Computed values

GaSb (I-4m2), -2.25% uniaxial strain parallel to [110]
functional: LAK
cell volume per atom: 25.0 Å³/atom

NbO2 (I41/a)
functional: MACE-MPA-0 (machine-learned potential)
cell volume per atom: 12.2 Å³/atom

Nb2Mo2CO3 (P3m1)
functional: rev-vdW-DF2
cell volume per atom: 11.1 Å³/atom

ordered MoS0.5Se0.5Te (P-6m2), P-6m2 ordering, 0% unlike pairs
functional: DFT (LDA)
cell volume per atom: 20.7 Å³/atom

ordered GaP0.25As0.5Sb0.25 (P3m1)
functional: DFT-PBEsol
cell volume per atom: 23.4 Å³/atom

W3MoS2Se6 (P3m1)
functional: CHGNet 0.3.0+D3(BJ) (machine-learned potential)
cell volume per atom: 19.3 Å³/atom

ordered GaP0.375As0.625 (Amm2)
functional: PET-OMat-S (machine-learned potential)
cell volume per atom: 22.7 Å³/atom

cubic PdSe2, -0.75% isotropic strain within the (110) plane
functional: PET-OMAD-S (machine-learned potential)
cell volume per atom: 19.3 Å³/atom
measured: unstrained PdSe2 (Pbca): volume = 21.20 Å³/atom (diffraction)

L10 AuCu, -0.5% isotropic strain within the (001) plane
functional: EAM (force field)
cell volume per atom: 14.1 Å³/atom
measured: unstrained AuCu (P4/mmm): volume = 14.39 Å³/atom (diffraction)

CuScO2 (R3m)
functional: SevenNet-l3i5 (machine-learned potential)
cell volume per atom: 13.0 Å³/atom
measured: CuScO2 (P63/mmc): volume = 12.77 Å³/atom (100 K, diffraction)

ordered Sn0.5Ge0.5Te (Imma)
functional: DFT-r2SCAN
cell volume per atom: 29.5 Å³/atom

Sr2SnRuO6 (I4/m)
functional: DFT-PBEsol
cell volume per atom: 12.7 Å³/atom

Pt7PdGeSi7 (Pm)
functional: DFT-r2SCAN
cell volume per atom: 15.2 Å³/atom

Cs2SiCl2F4 (I4/mmm), -0.5% isotropic strain within the (110) plane
functional: PET-MAD-S 1.6 (machine-learned potential)
cell volume per atom: 22.6 Å³/atom

ordered CdS0.2Se0.4Te0.4 (Imm2)
functional: DFT-PBEsol
cell volume per atom: 23.8 Å³/atom

LuTaO4 (Cmmm)
functional: MACE-MPA-0 (machine-learned potential)
cell volume per atom: 13.0 Å³/atom
measured: LuTaO4 (P2/c): volume = 11.92 Å³/atom (diffraction)

chalcopyrite ZnSiAs2, -1% isotropic strain within the (001) plane
functional: PET-OMat-S (machine-learned potential)
cell volume per atom: 22.0 Å³/atom

CdHg2Te3 (Imm2), -1% isotropic strain within the (010) plane
functional: DFT-PBEsol
cell volume per atom: 34.1 Å³/atom

ordered AlP0.5As0.5 (Cm), -0.8% isotropic strain within the (001) plane
functional: DFT-PBE
cell volume per atom: 21.9 Å³/atom

paraelectric hexagonal YGaO3
functional: SevenNet-l3i5 (machine-learned potential)
cell volume per atom: 12.8 Å³/atom

simple cubic Bi, 3 GPa
functional: r2SCAN+rVV10
cell volume per atom: 32.4 Å³/atom
measured: Bi (R-3m) at ambient pressure: volume = 35.38 Å³/atom (diffraction)

FeSi (P63/mmc), initially wurtzite
functional: CHGNet 0.3.0 (machine-learned potential)
cell volume per atom: 14.1 Å³/atom

HfIn (Pnma)
functional: DFT-PBEsol
cell volume per atom: 21.9 Å³/atom

CaPt5 (P6/mmm), -2% biaxial strain in the (11-20) plane
functional: PET-OMat-S (machine-learned potential)
cell volume per atom: 18.3 Å³/atom

S (Pm-3m)
functional: DFT-r2SCAN
cell volume per atom: 16.9 Å³/atom
measured: S (Fddd): volume = 26.15 Å³/atom (293 K, diffraction)

K3SbS4 (I-43m)
functional: SCAN
cell volume per atom: 28.7 Å³/atom
measured: K3SbS4 (Cmc21): volume = 29.12 Å³/atom (diffraction)

wurtzite ZnSe
functional: Stillinger-Weber (force field)
cell volume per atom: 22.8 Å³/atom
measured: volume = 22.39 Å³/atom (diffraction)

V4TlO10 (C2/m)
functional: PBE+U
cell volume per atom: 14.4 Å³/atom
measured: volume = 13.49 Å³/atom (diffraction)

CdZnSe2 (R3m), -1% biaxial strain in the (0001) plane
functional: vdW-DF-cx
cell volume per atom: 25.1 Å³/atom

Pb2NbSnO6 (P4/mmm)
functional: MACE-MPA-0 (machine-learned potential)
cell volume per atom: 14.0 Å³/atom

PbCdSSe (Pmm2)
functional: PET-OMat-S (machine-learned potential)
cell volume per atom: 33.0 Å³/atom

Cu6ZnBi (Pmm2), -2% isotropic strain within the (010) plane
functional: DFT-PBE
cell volume per atom: 14.5 Å³/atom